According to the study of doping limits (r²SCAN, against HSE06's band edges), AlSiCN in P3m1 has an n-type doping limit below the conduction band minimum of 0.73 eV and a p-type Fermi level limit above E_v of 0.70 eV.
According to r²SCAN+rVV10, VS3(102) surface in P2_1/m (remark: may be polar) has a γ_surf of 0.4 J m⁻².
According to r2SCAN, Ag2BeSiS4 in I-4 (face: (0 0 1)) has a mean specific surface energy of the Wulff polyhedron of 0.50 J m⁻², a proportion of the equilibrium particle surface occupied by the dominant facet type of 64 %, a degree of flatness of the equilibrium particle shape of 1, an elongation of the equilibrium crystal habit of 1.1, a sphericity of the Wulff shape of 0.93 and a formation energy of a 5 nm nanoparticle of -0.584 eV atom⁻¹.
According to r2SCAN, BaCa2O3 in P-3m1 has a D_calc of 4.58 g cm⁻³, an energy relative to the most stable decomposition products of 88 meV atom⁻¹ and a crystal binding energy relative to isolated atoms of 5.43 eV atom⁻¹.
According to HSE06 with spin-orbit coupling, BiInO4 in Cmmm has a minimum direct gap minus fundamental gap from HSE06 with spin-orbit coupling of 0.00 eV and a HSE06 band gap reduction due to spin-orbit coupling of -0.05 eV.
At the r2SCAN level, BaAu5 in P6/mmm shows an average volume per atom of 22 Å³/atom. In the lab, it shows a volume of 21.23 Å³/atom (diffraction).
According to r2SCAN, La3GaC in Pm-3m has a D_calc of 5.93 g cm⁻³, an energy relative to the most stable decomposition products of 64 meV atom⁻¹, a crystal binding energy relative to isolated atoms of 4.80 eV atom⁻¹ and an electronic DOS g(E_F) of 0.62 per eV per atom.
According to r2SCAN, Nb3Tc in P4/mmm has an average volume per atom of 17 Å³/atom.
At the r2SCAN level, Mg3Al9O15N(110) surface in Pm shows a γ_surf of 1.7 J m⁻².
At the r²SCAN+rVV10 level, Cs2O2 in Immm shows a ΔH_f of -1.2 eV atom⁻¹. When Cs2O2 (Immm) is measured, the formation enthalpy is -120.5 kcal/mol, or -1.306 eV/atom.
At the r2SCAN level, SrCaSi in Pnma (spin-unpolarized) shows a D_calc of 2.85 g cm⁻³ and a crystal binding energy relative to isolated atoms of 3.40 eV atom⁻¹.
At the r2SCAN level, Sc5Ge2 in C2/c shows a ΔH_f of -0.6 eV atom⁻¹.
According to r2SCAN, WGe2 in I4/mmm has a bulk elastic modulus of 191 GPa.
According to r2SCAN, MoMnB2 in Pmmn has an average volume per atom of 9 Å³/atom.
According to the study of a defect (r²SCAN+rVV10, against HSE06's band edges, with one trapped carrier's self-interaction removed), a Na(Cd) center in Mg2Cd2TeSe3 in C2 has a ΔH_f of the defect at E_F = E_VBM + E_g/2 in its most favorable growth limit of 0.71 eV and a defect formation energy at mid-gap on the lowest-energy site under the most favorable growth conditions of 0.71 eV.
According to r²SCAN+rVV10, Ag2MgGeS4(110) surface in I-4 has a γ_surf of 0.8 J m⁻².
According to the RPA on a reaction (on r²SCAN's orbitals, with some energies from r²SCAN+rVV10), BaSrZnP2 in Cmc2_1 (reaction: uptake_O2) (remark: with the correction of another form of a product) has an energy released by reactive uptake of O2 in the random-phase approximation of 8.59 eV per molecule.
According to r²SCAN+rVV10, against HSE06's band edges, interstitial H in SrErAgSe3 in Cmcm (remark: 4f levels left out) has a donor ionization energy ΔE_D from the conduction band edge of 1.08 eV, an acceptor level above the VBM of 1.08 eV and a deepest defect level measured from the nearest band edge of 1.08 eV.
According to r2SCAN, Ca3Al2TiSi3O13F2(10-4) surface in P-1 has an E_vac − E_VBM of 6.7 eV.
According to DD-RSH-CAM with spin-orbit coupling, InS in Pnnm has a theoretical DD-RSH-CAM minimum direct gap minus fundamental gap of 0.34 eV.
According to r2SCAN, Lu12Ta3ReO28 in C2 (remark: the magnetic order is undecided) has a magnetization M of 0.0 Bohr magnetons per atom.
According to r2SCAN, Bi2MgO5 in Pbca has a bulk elastic modulus of 104 GPa.
At the r2SCAN level, MgTa2N4 in Cmcm shows a shear modulus μ of 93 GPa and an E of 245 GPa.
At the r²SCAN+rVV10 level, MgC4N6 in Pnnm shows a ΔH_f of 0.0 eV atom⁻¹.